DFT results

| crystal | symmetry | system | observed | functional | result |
|---|---|---|---|---|---|
| MgPd2In | Fm-3m | fixed TiPd2In cell | - | DFT (r2SCAN) | D(E) averaged from about 0.2 eV below to about 0.2 eV above E_F 0.355 states/eV per atom; Fermi velocity averaged over the Fermi surface 10.18 10⁵ m/s |
| Sr3Sc2O5Se | P4/mmm | fixed Sr3Sc2O5Te cell | - | DFT (LDA) | calculated band-gap energy 2.58 eV |
| Cd5Sn3Se8 | R-3m | ε_biax = +3% in the (0001) plane, all other strains zero | - | hybrid DFT (HSE06) | D(E) averaged from about 0.4 eV below to about 0.4 eV above E_F 0.130 states/eV per atom; strain-induced change in total energy 18.12 meV/atom; direction-averaged in-plane stress σ_ip (positive for tension) 3.697 GPa |
| HgZn3Se2Te2 | P3m1 | uniaxially strained by +3% along [11-20], zero transverse strain | - | DFT-PBEsol | lowest zone-center optical phonon frequency (negative if imaginary) 22.66 cm^-1 |
| ZnMoO4 | I4_1/a | at a pressure of 4 GPa | ZnMoO4 (P-1) at ambient pressure: volume 14.27 Å³/atom (diffraction) | hybrid DFT (HSE06) | volume per atom 10.9 A^3/atom |
| Ba2AuIn3 | Cm | at a pressure of 4 GPa | - | DFT (r2SCAN) | unit-cell edge length a 11.45 Å; lattice parameter b 4.999 Å; lattice parameter c 8.221 Å; volumetric mass density 7.935 g/cm3; average nearest-neighbor distance 3.038 Å; shortest Au–neighbor distance in the first coordination shell 2.840 Å |
| Ca2Sn4Se5S | Cmmm | - | - | rev-vdW-DF2 | formation energy from the elements -1.03 eV per atom |
| Mg5Ni | P4/mmm | - | - | TPSS | calculated band-gap energy 0.00 eV |